Fe5Co2Pd2Ni (space group Amm2)
functional: PBEsol
volume: 11.9 Å3/atom

AgCu<sub>2</sub>Ti<sub>2</sub> (space group R3m)
functional: EAM (force field)
volume: 15.7 Å3/atom

Mg<sub>2</sub>Cd (space group Cmcm)
functional: PBE
volume: 21.8 Å3/atom

CuGaPCl (space group I2<sub>1</sub>2<sub>1</sub>2<sub>1</sub>), under biaxial strain of -1% in the (001) plane
functional: PBE
volume: 21.6 Å3/atom

Th<sub>2</sub>Zn (space group I4/mcm)
functional: r2SCAN
volume: 26.9 Å3/atom
measured: volume 27.33 Å³/atom (diffraction)

VSn2 (space group Fddd)
functional: PBE
volume: 20.5 Å3/atom
measured: volume 20.24 Å³/atom (diffraction)

ReIrCu<sub>2</sub>N<sub>6</sub> (space group R-3), under 16 GPa pressure
functional: PBEsol
volume: 9.5 Å3/atom

MoSiC2 (space group P63mc), +2% uniaxial strain along [0001]
functional: PET-OMat-S (machine-learned potential)
volume: 11.7 Å3/atom

HfSeN2S (space group I-4m2)
functional: PET-MAD-S 1.6 (machine-learned potential)
volume: 15.6 Å3/atom

Mg<sub>2</sub>PdZn (space group P4/mmm), -3% axial strain in the [110] direction
functional: PBE
volume: 16.7 Å3/atom

Fe<sub>2</sub>CoPd<sub>5</sub> (space group P4/mmm), under biaxial strain of +0.75% in the (100) plane
functional: EAM (force field)
volume: 13.8 Å3/atom

AlN (space group Fm-3m), under biaxial strain of -2% in the (001) plane
functional: PET-MAD-S 1.6+D3(BJ) (machine-learned potential)
volume: 7.9 Å3/atom
measured: unstrained AlN (P63mc): volume 10.43 Å³/atom (diffraction)

Mo<sub>2</sub>Si<sub>5</sub>C<sub>7</sub> (space group R3m), under biaxial strain of +3% in the (0001) plane
functional: PBEsol
volume: 11.5 Å3/atom

Sr3TiMoO7 (space group I4mm), -1.6% uniaxial strain along [100]
functional: PBEsol
volume: 12.9 Å3/atom

ScInAl<sub>2</sub>O<sub>6</sub> (space group R3), under biaxial strain of +2% in the (10-10) plane
functional: PBEsol
volume: 10.3 Å3/atom

cubic perovskite CsPbI<sub>3</sub>
functional: PBE
volume: 52.6 Å3/atom
measured: CsPbI3 (Pnma): volume 44.51 Å³/atom (295 K, diffraction)